crystal	symmetry	case	method	remark	result	observed
Cs2TeI6	Fm-3m	Sb substituting for Te, 1 in 4	r²SCAN	-	calculated largest spacing between adjacent energy levels near the Fermi level 1.073 eV; calculated HOMO-LUMO energy gap ΔE<sub>HL</sub> 0.000 eV	undoped Cs2TeI6 (Fm-3m): optical gap = 1.59 eV (UV-vis reflectance)
In<sub>2</sub>GeSiO<sub>7</sub>	Cm	aluminum replacing germanium, 1/4 substitution	HSE06+D3(BJ)-ATM	-	calculated largest spacing between adjacent energy levels near the Fermi level 2.496 eV; calculated HOMO-LUMO energy gap ΔE<sub>HL</sub> 1.748 eV; total magnetic moment per cell 1 μB; largest single-site spin moment (m<sub>max</sub>) 0.405 μB	-
cubic ZrZnF<sub>6</sub>	-	-	r²SCAN	-	calculated largest spacing between adjacent energy levels near the Fermi level 6.798 eV; calculated HOMO-LUMO energy gap ΔE<sub>HL</sub> 6.798 eV	-
Mg<sub>3</sub>ICl<sub>5</sub>	P31m	neutral interstitial copper atom, 27-site supercell	r2SCAN+D3(BJ)	-	calculated largest spacing between adjacent energy levels near the Fermi level 1.473 eV; calculated HOMO-LUMO energy gap ΔE<sub>HL</sub> 0.864 eV	-
Cd2SnO4	Pbam	-	HSE06@PBE	-	calculated largest spacing between adjacent energy levels near the Fermi level 1.973 eV; calculated HOMO-LUMO energy gap ΔE<sub>HL</sub> 1.973 eV	-
MoNa<sub>2</sub>O<sub>4</sub>	Fd-3m	tantalum replacing molybdenum, 1/8 substitution	r²SCAN	-	calculated largest spacing between adjacent energy levels near the Fermi level 4.616 eV; calculated HOMO-LUMO energy gap ΔE<sub>HL</sub> 0.000 eV	undoped MoNa2O4 (Fd-3m): optical gap = 4.57 eV (absorption edge from [F(R)hv]^2 plot, UV-Vis diffuse reflectance)
GaInS<sub>2</sub>	R3m	-	LDA	-	calculated largest spacing between adjacent energy levels near the Fermi level 0.705 eV; calculated HOMO-LUMO energy gap ΔE<sub>HL</sub> 0.705 eV	-
NaNO<sub>2</sub>	Imm2	carbon replacing nitrogen, 1/8 substitution	GGA-PBE	-	calculated largest spacing between adjacent energy levels near the Fermi level 1.264 eV; calculated HOMO-LUMO energy gap ΔE<sub>HL</sub> 1.053 eV	undoped NaNO2 (Imm2): optical gap = 3.22 eV (77 K, optical absorption onset)
MgCd4ZnTe6	Cm	Al substituting for Cd (site 4 of 4), 1 in 12	r²SCAN	-	calculated largest spacing between adjacent energy levels near the Fermi level 1.318 eV; calculated HOMO-LUMO energy gap ΔE<sub>HL</sub> 0.000 eV	-
Sn<sub>2</sub>ZrS<sub>5</sub>Se	P3m1	phosphorus replacing selenium, 1/4 substitution	LDA	doubtful: the moment doesn't fit the electron count, so bands are partly filled on this k-mesh	calculated largest spacing between adjacent energy levels near the Fermi level 0.276 eV; calculated HOMO-LUMO energy gap ΔE<sub>HL</sub> 0.000 eV	-
Li16TaNbP8O	R3	neutral Li vacancy (site 3 of 8), 27-atom cell	GGA-PBEsol	-	calculated largest spacing between adjacent energy levels near the Fermi level 1.784 eV; calculated HOMO-LUMO energy gap ΔE<sub>HL</sub> 0.000 eV	-
Cs<sub>2</sub>S<sub>3</sub>	Cc	selenium replacing sulfur (4-fold site), 1/18 substitution	r2SCAN+D3(BJ)	-	calculated largest spacing between adjacent energy levels near the Fermi level 1.635 eV; calculated HOMO-LUMO energy gap ΔE<sub>HL</sub> 1.635 eV	-